DFT results

- CuMnV2Te7 (C2): GGA-PBE (remark: doubtful: it includes the strain energy of another functional's geometry) ΔE_f 0.0 eV per atom
- InSbO2Te2 (Cmmm, no. 65): MACE-MPA-0 (machine-learned potential) softest optical mode frequency at q = 0 (negative if unstable) -60.34 1/cm
- defect chalcopyrite CdGa2Te4 (I-4): PET-OMAD-S (machine-learned potential) mean atomic volume 31 Å³/atom [experiment: volume = 31.32 Å³/atom (diffraction)]
- HfTa5C6 (P-3m1, no. 164): PET-OMat-S (machine-learned potential) (remark: without LO-TO splitting) highest phonon wavenumber at q = 0 (without LO–TO splitting) 675 1/cm
- FeCo2 (P-6m2, no. 187), under 4 GPa pressure: EAM (force field) mean atomic volume 11 Å³/atom
- Cd2SnSiO6 (R3, no. 146): AM05 (remark: doubtful) directionally averaged hole effective mass (harmonic mean) 2.342 m_e
- InGa2Sb3 (Imm2, no. 44): PET-MAD-S 1.6 (machine-learned potential) (remark: without LO-TO splitting) highest phonon wavenumber at q = 0 (without LO–TO splitting) 213 1/cm
- CuZn2GaSe4 (R3m, no. 160), (0001) in-plane biaxial strain of +2%: GGA-PBEsol mean atomic volume 23 Å³/atom